DFT results

At the DFT-PBE level, a Zr<sub>2</sub>PtNi(010) slab (P2<sub>1</sub>/m) (6.3-Å-thick slab) shows an E<sub>surf</sub> of 1.82 J/m2.
At the PBE+D3(BJ) level, a 2D slab of α-TiNI (Pmmn) (1 ML) shows a vacuum work function of 5.28 eV.
In experiments on ScAlO3 (perovskite, Pnma), the density is 4.28 g/cm³. According to DFT-PBE, ScAlO<sub>3</sub> (R32) has a length of lattice vector a of 5.108 angstrom, a c lattice constant of 13.72 angstrom, a density ρ of 3.853 g/cm³, an avg. NN distance r<sub>NN</sub> of 1.975 angstrom and an average nearest-neighbor distance around Sc (CN = 6) of 2.121 angstrom.
According to DFT-PBEsol, a ZrTiNbN<sub>3</sub>(010) slab (Imm2) (6.6-Å-thick slab) (remark: doubtful: it includes the strain energy of another functional's geometry) has an E<sub>surf</sub> of 1.67 J/m2.
In experiments on InP (F-43m), the volume is 25.41 Å³/atom (diffraction). At the DFT-PBE level, InP shows a V/N of 26.5 A^3/atom.
At the DFT (LDA) level, a 2D slab of Ga<sub>2</sub>TeSe (R3m) (2-layer slab) shows a cleaving energy of 0.17 J/m2.
At the DFT-PBE level, an Y<sub>2</sub>OTe<sub>2</sub>(11-20) slab (P-6m2) (6.0-Å-thick slab) shows an electron affinity (EA) of 3.57 eV.
According to DFT-PBE, a HfWO<sub>4</sub>(101) slab (P4/mmm) (5.7-Å-thick slab) has a vacuum work function of 3.91 eV.
According to HSEsol, the neutral Se vacancy (site 1 of 3) in W<sub>2</sub>SSe<sub>3</sub> (P3m1) (24-atom host supercell) has a computed widest band gap in the vicinity of the Fermi level of 1.066 eV and a computed highest occupied to lowest unoccupied eigenvalue gap of 1.066 eV.
In experiments on TiO2 (rutile, P42/mnm), the electron affinity is 3.9 eV (approximate). At the DFT-PBE level, a rutile TiO<sub>2</sub>(100) slab (4.6-Å-thick slab) shows an electron affinity (EA) of 4.76 eV.
According to PET-OMat-S (machine-learned potential), CsMn2P2 (I4/mmm) has a ΔE<sub>f</sub> of -0.50 eV atom⁻¹.
At the MACE-MPA-0 (machine-learned potential) level, SnGe2SiO8 (C2) shows a ΔE<sub>f</sub> of -2.01 eV atom⁻¹.